r2SCAN meta-GGA gives InCo$_3$AuNi [P$\bar{6}$m2, hexagonal] a density of 10.93 g/cm³, a mean distance to the nearest neighbour of 2.491 Å, a lattice constant a of 4.316 Å, a lattice constant c of 5.156 Å and a mean distance from the Co site to its first shell of neighbours of 2.744 Å.

HSE06 hybrid DFT predicts that SrBa$_2$O$_3$ [C2/m, monoclinic] (C2/m atomic arrangement) has a density of 5.739 g/cm³, a mean distance to the nearest neighbour of 2.653 Å, a lattice constant a of 6.624 Å, a lattice constant b of 11.47 Å, a lattice constant c of 6.627 Å and a β of the conventional cell of 109.4 °.

rev-vdW-DF2 gives Cl [Cmce, orthorhombic] a density of 2.303 g/cm³, a mean distance to the nearest neighbour of 2.039 Å, a lattice constant a of 6.325 Å, a lattice constant b of 4.019 Å, a lattice constant c of 8.044 Å and a mean distance from the Cl site to its first shell of neighbours of 2.039 Å. Experimentally, it has a density of 2.03 g/cm³ (solid, solid state) and a = 6.24, b = 4.48, c = 8.26 Å (113 K, diffraction, on the paper's own axes).

r2SCAN meta-GGA gives IrCr$_2$ [Fd$\bar{3}$m, cubic] ((001)-plane biaxial strain: +1%) a density of 13.35 g/cm³, a mean distance to the nearest neighbour of 2.475 Å, a shortest distance from Ir to its first shell of neighbours of 2.734 Å, a longest distance from Ir to its first shell of neighbours of 2.882 Å and a strain normal to the (001) plane of -0.888 %.

r2SCAN meta-GGA predicts that NbAl2 [P6422] has a density of 4.841 g/cm³, a mean distance to the nearest neighbour of 2.721 Å, a lattice constant a of 5.004 Å, a lattice constant c of 6.968 Å and a mean distance from the Nb site to its 10 nearest neighbours of 2.822 Å.

r2SCAN meta-GGA gives Be$_4$CdZn$_2$STe$_6$ [Cm, monoclinic] a density of 5.221 g/cm³, a mean distance to the nearest neighbour of 2.414 Å, a lattice constant a of 13.49 Å, a lattice constant b of 4.098 Å, a lattice constant c of 12.46 Å and a β of the conventional cell of 96.26 °.

DFT (PBEsol) gives NiRhVNb$_5$ [Pmm2, orthorhombic] a density of 8.933 g/cm³, a mean distance to the nearest neighbour of 2.559 Å, a lattice constant a of 5.019 Å, a lattice constant b of 5.038 Å, a lattice constant c of 4.977 Å and a mean distance from the Nb site to its 14 nearest neighbours of 2.913 Å.

r2SCAN meta-GGA predicts that Al$_8$Ir [I4/mmm, tetragonal] has a density of 4.947 g/cm³, a mean distance to the nearest neighbour of 2.707 Å, a lattice constant a of 8.360 Å, a lattice constant c of 3.919 Å and a mean distance from the Ir site to its 12 nearest neighbours of 2.727 Å.

r2SCAN meta-GGA gives Zn$_6$HgS$_7$ [R3m, rhombohedral] a density of 4.757 g/cm³, a mean distance to the nearest neighbour of 2.341 Å, a lattice constant a of 3.850 Å, a lattice constant c of 66.68 Å and a mean distance from the Hg site to its 4 nearest neighbours of 2.520 Å.

HSE06+D3 gives NaHSe [P4/nmm, tetragonal] a density of 2.624 g/cm³, a mean distance to the nearest neighbour of 1.954 Å, a lattice constant a of 5.551 Å and a mean distance from the Se site to its first shell of neighbours of 1.463 Å.

r2SCAN meta-GGA predicts that Na$_2$KCsTe$_2$ [P2$_1$/m, monoclinic] has a density of 3.452 g/cm³ and a mean distance to the nearest neighbour of 3.322 Å.

r2SCAN meta-GGA gives AlTaHf [P6$_3$/mmc, hexagonal] a density of 11.76 g/cm³, a mean distance to the nearest neighbour of 2.759 Å, a lattice constant a of 4.751 Å, a lattice constant c of 5.582 Å and a mean distance from the Ta site to its 14 nearest neighbours of 3.036 Å.

r2SCAN meta-GGA gives Rh4NiPtAl6 [C2/m] a density of 8.648 g/cm³, a mean distance to the nearest neighbour of 2.568 Å, a lattice constant a of 8.546 Å, a lattice constant b of 5.833 Å, a lattice constant c of 6.919 Å and a β of the conventional cell of 112.9 °.

DFT (PBEsol) predicts that Hg$_2$SiTe$_4$ [P1, triclinic] has a density of 6.731 g/cm³, a mean distance to the nearest neighbour of 2.621 Å, a lattice constant a of 7.265 Å, a lattice constant b of 7.350 Å and a lattice constant c of 9.027 Å.

r2SCAN meta-GGA gives Bi$_4$Sc$_5$S [I4/mmm, tetragonal] a density of 7.136 g/cm³, a mean distance to the nearest neighbour of 2.826 Å, a lattice constant a of 4.166 Å, a lattice constant c of 29.30 Å and a mean distance from the S site to its 6 nearest neighbours of 2.825 Å.

r2SCAN meta-GGA predicts that Cu$_6$NiCo [P4/mmm, tetragonal] has a density of 9.093 g/cm³, a mean distance to the nearest neighbour of 2.515 Å, a lattice constant a of 5.050 Å, a lattice constant c of 3.573 Å and a mean distance from the Co site to its 12 nearest neighbours of 2.532 Å.